Computed values

InAl3Sb4 in P3m1, +3% biaxial strain in the (11-20) plane
functional: DFT-PBEsol
calculated smallest direct gap: 0.213 eV

trigonal elemental selenium, +0.75% strain applied along the [1-100] axis
functional: HSE06+D3
calculated smallest direct gap: 2.425 eV
measured: unstrained Se (P3221): smallest direct gap = 1.95 eV (at an unstated temperature)